First-principles data

[r2SCAN] SiTiN₂ (No. 166): volume = 9 Å³/atom
[optB86b-vdW] W₂RhAl₅ (No. 123): volume = 15 Å³/atom
[r2SCAN] TiWN (No. 109): volume = 12 Å³/atom
[PET-OMAD-S (machine-learned potential)] Ba3CdO4 (Pm-3m): volume = 19 Å³/atom
[r2SCAN] rock-salt ZrC (Fm-3m), at 6 GPa: volume = 13 Å³/atom [experiment: ZrC (Fm-3m) at ambient pressure: volume = 12.98 Å³/atom (298 K, diffraction)]
[r2SCAN] TiHfCAs (No. 156): volume = 15 Å³/atom
[PET-OMAD-S (machine-learned potential)] half-Heusler YAuPb: volume = 25 Å³/atom [experiment: volume = 25.39 Å³/atom (diffraction)]
[PBEsol] rhombohedral BaTiO3 (R3m): volume = 13 Å³/atom [experiment: volume = 12.83 Å³/atom (diffraction)]